At the PBE+U level, rhombohedral Cr6OsO12 (space group R-3, No. 148) shows a lattice parameter a of 9.164 angstrom and a c-axis length of 8.260 angstrom.
At the r2SCAN+D3(BJ) level, hexagonal Ga2TeSe (space group P-6m2, No. 187) shows a wavenumber of the lowest-lying optical phonon at the Brillouin zone centre (negative if imaginary) of 18.17 cm^-1.
At the PBE level, cubic Al3BN4 (space group P-43m, No. 215) (biaxially strained by +3.6% in the (001) plane) shows an ε_∞ (isotropic average) of 4.938, a polarization-averaged long-wavelength refractive index of 2.222 and a refractive index difference n_e − n_o of 0.003.
At the LAK level, HfZrN2 (space group P-6m2) (+0.5% uniaxial strain along [1-100]) (remark: doubtful) shows a ⟨v_F⟩ of 4.611 10⁵ m/s.
According to SevenNet-l3i5 (machine-learned potential), AgInS2 (space group Pmn21) has an average volume per atom of 26 Å³ per atom. In experiments on AgInS2 (R-3m), the volume is 19.76 Å³/atom (diffraction).
According to PBE+U, orthorhombic EuBi2S4 (space group Pnma, No. 62) has a total magnetic moment per atom of 1.0 μ_B/atom.
According to PBE, cubic LiMg2Pt (space group Fm-3m, No. 225) (biaxially strained by +2% in the (111) plane) has an average volume per atom of 17 Å³ per atom.
At the PBEsol level, rhombohedral CsYF4 (space group R-3m, No. 166) shows an electron effective mass m* of 0.47 m0.
At the LDA level, tetragonal tungsten trisulfide (WS3) (space group P-421m, No. 113) shows an average volume per atom of 28 Å³ per atom.
According to PBE, monoclinic Mg3In3Si2 (space group Pm, No. 6) (biaxially strained by -2.4% in the (001) plane) has a lattice parameter a of 6.595 angstrom, a b-axis lattice constant of 4.150 angstrom, a c-axis length of 6.834 angstrom, a mass density of 4.378 g cm⁻³, a nearest-neighbor distance averaged over all atoms of 2.733 angstrom and a minimum first-shell coordination distance d_min of In of 2.685 angstrom.
At the optB88-vdW level, a sheet of PbSe (+4.8% biaxial strain in its plane) shows a wavenumber of the lowest-lying optical phonon at the Brillouin zone centre (negative if imaginary) of -57.85 cm^-1.
At the r²SCAN level, tetragonal Sr2MnO4 (space group I4/mmm, No. 139) (remark: doubtful) shows an electron effective mass m* of 0.39 m0.
At the PET-OMat-S+D3(BJ) (machine-learned potential) level, AlB5N6 (space group P3m1) (-2% uniaxial strain along [1-100]) shows an average volume per atom of 7 Å³ per atom.
At the LDA level, CaCu5-type YCo5 (biaxially strained by -1.5% in the (0001) plane) shows a total magnetic moment per atom of 1.1 μ_B/atom. Experimentally, unstrained YCo5 (P6/mmm) has a saturation moment per atom of 1.35 μB.
According to MACE-MPA-0 (machine-learned potential), orthorhombic TaMoN2 (space group Imm2, No. 44) (remark: without LO-TO splitting) has a highest-frequency Γ mode without LO–TO splitting of 530 cm^-1.
At the WC level, orthorhombic AlB5N3P3 (space group Amm2, No. 38) (under 6 GPa) (remark: doubtful) shows a DOS near E_F (about ±0.4 eV) of 0.126 states/eV per atom.